Computed values

Compound  Symmetry  System  experiment  Method  Remark  Result
CHfNTi  Pm  -  -  DFT (PBEsol)  -  calculated E_gap 0.00 eV
zinc-blende ZnSe  F-43m  +1% biaxial strain in the (001) plane  unstrained ZnSe (F-43m): volume 22.55 Å³/atom (diffraction)  PET-OMat-S+D3(BJ) (machine-learned potential)  -  average volume per atom 22.8 Å3/atom
GaInS2  P-3m1  -  -  PBE+D3(BJ)  -  lowest zone-center optical phonon frequency (negative if imaginary) 21.72 1/cm
spinel cadmium orthostannate  -  -  Cd2SnO4 (Pbam): volume 12.51 Å³/atom (diffraction)  MACE-MPA-0 (machine-learned potential)  -  average volume per atom 14.4 Å3/atom
alpha-molybdenum diboride  -  -3% equibiaxial strain in (0001), other strain components zero  -  DFT (PBEsol)  -  lowest zone-center optical phonon frequency (negative if imaginary) 355.5 1/cm
TiO2 (titania)  P3_221  -  -  MACE-MPA-0 (machine-learned potential)  -  lowest zone-center optical phonon frequency (negative if imaginary) 74.80 1/cm
SnTe2Zn  -  two-dimensional structure  -  DFT (PBEsol)  -  lattice constant a 4.243 angstrom; mean nearest-neighbor separation 2.688 angstrom; geometric thickness (center to center of the outermost atoms) 5.032 angstrom; minimum distance from Sn to its nearest neighbors 2.723 angstrom; longest Sn–X distance (X = first-shell neighbor) 2.922 angstrom
NiO (nickel(II) oxide)  P4/nmm  -  -  rev-vdW-DF2  -  DOS near E_F (about ±0.4 eV) 0.864 states/eV per atom
NaSbTe2  R-3m  -  -  DFT (PBEsol)  -  average volume per atom 30.9 Å3/atom
CoF5Li2  C2/c  -  -  PBE+U  -  total magnetic moment per atom 0.00 μB/atom
AuLiScSn  F-43m  -  -  DFT (r2SCAN)  -  DOS near E_F (about ±0.2 eV) 0.502 states/eV per atom; Fermi velocity averaged over the Fermi surface 4.458 10⁵ m/s
MgO2Zn  P3m1  -  -  WC  -  ΔE (vs. Cm phase) 0.84 meV/atom
Bi2ScFeO6  R3  +2% biaxial strain in the (11-20) plane  -  DFT (PBEsol)  -  c lattice constant 14.35 angstrom; calculated density 7.711 g/cm3; mean nearest-neighbor separation 2.053 angstrom; minimum distance from Sc to its nearest neighbors 2.037 angstrom; longest Sc–X distance (X = first-shell neighbor) 2.225 angstrom; lattice strain Δd/d_0 of the (11-20) planes -1.650 %
Fe2PtPd3Ni6  Pmm2  -  -  DFT (PBE)  -  calculated E_gap 0.00 eV
Na2NbO6Ta  R3  -  -  DFT (PBEsol)  doubtful  directional harmonic mean hole mass ⟨1/m_h*⟩⁻¹ 4.667 mₑ
As2GaIn  P3m1  -0.75% equibiaxial strain in (11-20)  -  PET-MAD-S 1.6 (machine-learned potential)  without LO-TO splitting  ω_max(Γ) 247 1/cm
CdSe2SnTe  R3m  -  -  DFT (LDA)  doubtful: it includes the strain energy of another functional's geometry  heat of formation -0.25 eV per atom
AsMgPSn  R3m  -  -  PET-MAD-S 1.6 (machine-learned potential)  -  lowest zone-center optical phonon frequency (negative if imaginary) 51.06 1/cm
AlIn2N4Sc  Cm  -  -  vdW-DF2  -  directional harmonic mean hole mass ⟨1/m_h*⟩⁻¹ 1.367 mₑ
CdSnBr6  R3  -  -  PET-OMAD-S+D3(BJ) (machine-learned potential)  -  single-crystal elastic constant C44 7.42 GPa; VRH Poisson's ratio 0.273
Zr2Si4CGe5  P3m1  -  -  PET-OMat-S (machine-learned potential)  -  heat of formation 0.25 eV per atom
Co2CrGe Heusler alloy  -  under 8 GPa pressure  -  DFT (LDA)  -  DOS near E_F (about ±0.2 eV) 0.773 states/eV per atom; Fermi velocity averaged over the Fermi surface 1.632 10⁵ m/s; spin polarization near E_F 65.17 %; largest on-site spin moment 1.902 μ_B
Ba2ZrSnO6  P4/mmm  +3.6% biaxial strain in the (110) plane  unstrained BaZr0.5Sn0.5O3 (alloy, Pm-3m): band gap 4.2 eV (UV-vis diffuse reflectance at room temperature)  LAK  -  calculated lowest direct band-gap energy E_dir 3.814 eV
BLiTe2  R3m  -  -  MACE-MPA-0 (machine-learned potential)  -  average volume per atom 23.5 Å3/atom
HfTaNb2N4  Pmm2  -1% biaxial strain in the (001) plane  -  DFT (PBE)  -  DOS near E_F (about ±0.2 eV) 0.323 states/eV per atom
CaIn10Rh2Zr  Pmmm  -3.6% [001] uniaxial strain  -  DFT (PBEsol)  -  DOS near E_F (about ±0.4 eV) 0.411 states/eV per atom
TaMoS2Se2  P3m1  -1.5% biaxial strain in the (0001) plane  -  optB88-vdW  -  DOS near E_F (about ±0.4 eV) 0.366 states/eV per atom
HfSi3O8  Cmmm  -  -  DFT (PBEsol)  -  calculated density 6.028 g/cm3; mean nearest-neighbor separation 1.813 angstrom; lattice constant a 6.032 angstrom; lattice parameter b 6.270 angstrom; c lattice constant 5.693 angstrom; average distance from the Si site to its 6 nearest neighbors 1.818 angstrom
Al2CuRu  P4/mmm  -  -  DFT (LDA)  -  D(E_F) 0.308 states/eV per atom; Fermi velocity averaged over the Fermi surface 6.541 10⁵ m/s
Ca2AlSb  Amm2  -  -  LAK  -  heat of formation -0.59 eV per atom
As3B2Ga  Imm2  -0.5% equibiaxial strain in (001)  -  DFT (PBE)  -  lowest zone-center optical phonon frequency (negative if imaginary) 96.86 1/cm
O6Si2Ti  C222  +1.2% equibiaxial strain in (100)  -  DFT (PBE)  -  electron effective mass m* 2.75 mₑ